DFT results

Task: estimate the SevenNet-l3i5 (machine-learned potential) result for InGaN₂ (P3m1, #156) (ε_[112̄0] = -2%, uniaxial).
Answer: mean atomic volume 13.8 A^3/atom

Q: What does PBE+D3(BJ) give for In₆Ga₂Se₅S₃ (P3m1, #156) (ε_[11̄00] = -1.5%, uniaxial)?
A: The unit cell dimension a is 3.869 Å, the unit-cell parameter c is 32.61 Å, the density ρ is 5.134 g cm⁻³, the average nearest-neighbor distance is 2.560 Å, the shortest Ga–neighbor distance in the first coordination shell is 2.505 Å and the distance from Ga to its farthest first-shell neighbor is 2.629 Å.

Task: estimate the r²SCAN result for Pt4Pd2GeSi2 (Immm) (+1.5% uniaxial strain along [010]).
Answer: unit cell dimension a 3.908 Å, b 4.021 Å, unit-cell parameter c 18.17 Å, density ρ 13.05 g cm⁻³, average nearest-neighbor distance 2.467 Å and shortest Ge–neighbor distance in the first coordination shell 2.529 Å

Q: What does PBE give for BiSb₃Si₄O₁₄ (R3̄m, #166)?
A: The density ρ is 6.326 g cm⁻³, the average nearest-neighbor distance is 1.929 Å, the unit cell dimension a is 6.976 Å, the unit-cell parameter c is 17.01 Å and the mean bond length between the Si site and its 6 nearest neighbours is 1.858 Å.

Task: estimate the MACE-MPA-0 (machine-learned potential) result for Ti₃VCN₃ (Amm2, #38).
Answer: lowest zone-centre optic mode frequency (negative when imaginary) 153.4 cm-1

Task: estimate the PBEsol result for MnN₂O₆ (Pa3̄, #205) (ε_[111] = +2%, uniaxial).
Answer: m_h* (harmonic average over directions) 3.637 m₀, maximum site-projected spin moment 4.493 Bohr magnetons, E_strained − E_unstrained 0.483 meV atom⁻¹ and stress along the uniaxial loading direction (positive for tension) 0.871 GPa

Task: estimate the PBEsol result for HfZrTa₂O₈ (Pm, #6) (ε_[100] = -1.5%, uniaxial).
Answer: mean atomic volume 10.9 A^3/atom

Q: What does PBE give for YInAlN3 (I4mm)?
A: The m_h* (harmonic average over directions) is 0.282 m₀.

Q: What does GW (G0W0@PBE) give for Ga5AlN6 (Cm)?
A: The calculated minimum direct band gap is 3.491 eV.

Task: estimate the HSE06 result for β-HgS (F-43m) (on the lattice of CdS).
Answer: calculated VBM–CBM gap 0.44 eV
Experiment gives HgS (F-43m) an optical gap of 0.54 eV (film, absorption edge from transmission and reflection).

Task: estimate the MACE-MPA-0 (machine-learned potential) result for Al₂ZrO₅ (Cmcm, #63) (+1.12% shear deformation between [100] and [001]).
Answer: E_strained − E_unstrained 0.461 meV atom⁻¹ and shear component of the stress tensor 1.141 GPa

Task: estimate the r²SCAN result for CuInSnO₄ (Pmc2₁, #26).
Answer: unit cell dimension a 3.210 Å, b 5.347 Å, unit-cell parameter c 10.25 Å, density ρ 6.813 g cm⁻³ and average nearest-neighbor distance 2.017 Å

Task: estimate the MACE-MPA-0 (machine-learned potential) result for Li3Cd (Fm-3m).
Answer: lowest zone-centre optic mode frequency (negative when imaginary) 158.4 cm-1

Q: What does HSE06@PBE give for Ba₂F₂ClI (P4mm, #99) (+1% strain along [110], no Poisson relaxation)?
A: The calculated minimum direct band gap is 5.519 eV.

Q: What does LDA give for ScInO₃ (R32, #155)?
A: The m_e* is 0.35 m₀.

Q: What does HSE06 give for MnSbO₃ (C2/c, #15) (FM)?
A: The maximum site-projected spin moment is 3.917 Bohr magnetons.

Task: estimate the PBE result for LuIn3O6 (R3).
Answer: E_form -2.08 eV per atom

Q: What does PBE give for AlInB₂Sb₄ (P4̄m2, #115)?
A: The unit cell dimension a is 4.067 Å, the unit-cell parameter c is 24.38 Å, the density ρ is 5.356 g cm⁻³, the average nearest-neighbor distance is 2.468 Å, the shortest In–neighbor distance in the first coordination shell is 2.788 Å and the distance from In to its farthest first-shell neighbor is 2.790 Å.

Task: estimate the PBEsol result for Cs₂PdI₆ (I4/mmm, #139) ((001)-plane biaxial strain: -0.5%).
Answer: E_strained − E_unstrained 0.223 meV atom⁻¹ and average in-plane stress (tensile positive) -0.178 GPa

Q: What does PBEsol give for ZrTi₅N₆ (C2/m, #12) (ε_[010] = +2.4%, uniaxial)?
A: The distance from Zr to its farthest first-shell neighbor is 2.202 Å and the average transverse strain is -0.591 %.

Task: estimate the PBE result for La2MoO6 (R-3).
Answer: lowest zone-centre optic mode frequency (negative when imaginary) 63.47 cm-1, average ε_∞ 4.192, directionally averaged long-wavelength refractive index 2.047 and birefringence n_∥ − n_⊥ relative to the optic axis 0.195

Task: estimate the LDA result for W2Mo2Se3Te5 (Pm) (+1.5% biaxial strain in the (001) plane).
Answer: density of states within about 0.4 eV of the Fermi energy 0.328 states/eV per atom

Task: estimate the PBEsol result for Sn (Fm3̄m, #225) (ε_[111] = +2.4%, uniaxial) (remark: doubtful: the k-mesh, or the interpolation on it, may be too coarse).
Answer: unit cell dimension a 4.738 Å, density ρ 7.419 g cm⁻³, average nearest-neighbor distance 3.309 Å, shortest Sn–neighbor distance in the first coordination shell 3.309 Å, distance from Sn to its farthest first-shell neighbor 3.391 Å and average transverse strain -1.242 %
Experiment gives unstrained Sn (white tin, I41/amd) a density of 7.29 g/cm³ (288 K).

Task: estimate the PBEsol result for Ba₂RuPbO₆ (P4/mmm, #123).
Answer: mean atomic volume 14.5 A^3/atom

Task: estimate the EAM (force field) result for CoNi₆Al (P4/mmm, #123).
Answer: mean atomic volume 11.5 A^3/atom

Q: What does HSE06@PBE give for GaAs (+3% shear deformation between [110] and [001])?
A: The calculated minimum direct band gap is 1.117 eV.
Measurements on unstrained GaAs (zincblende, F-43m) find a band gap of 1.42 eV (300 K, spectroscopic ellipsometry).

Q: What does GW (G0W0@LDA) give for zinc blende ZnS (F4̄3m, #216) ((111)-plane biaxial strain: -1%)?
A: The calculated minimum direct band gap is 3.192 eV.
When unstrained ZnS (sphalerite, F-43m) is measured, the band gap is 3.6 eV (at Γ).

Q: What does PBEsol give for W3Re (P2/m) (+1% biaxial strain in the (001) plane)?
A: The density of states within about 0.2 eV of the Fermi energy is 0.723 states/eV per atom, the average v_F is 6.012 10⁵ m/s, the E_strained − E_unstrained is 5.054 meV atom⁻¹ and the average in-plane stress (tensile positive) is 5.509 GPa.

Task: estimate the vdW-DF-C09 result for Ag₂H₆SeSO₁₀ (P1, #1).
Answer: m_e* 0.60 m₀

Task: estimate the PBEsol result for D022 TiAl₃ (I4/mmm, #139).
Answer: mean atomic volume 15.6 A^3/atom

Task: estimate the HSE03 result for MgZnTe₂ (P3m1, #156) ((0001)-plane biaxial strain: +1.6%).
Answer: calculated VBM–CBM gap 1.92 eV

Task: estimate the MACE-MPA-0 (machine-learned potential) result for CrFe₂Co₂Ni₇ (P4̄m2, #115) (remark: without LO-TO splitting).
Answer: top zone-centre optical mode 262 cm-1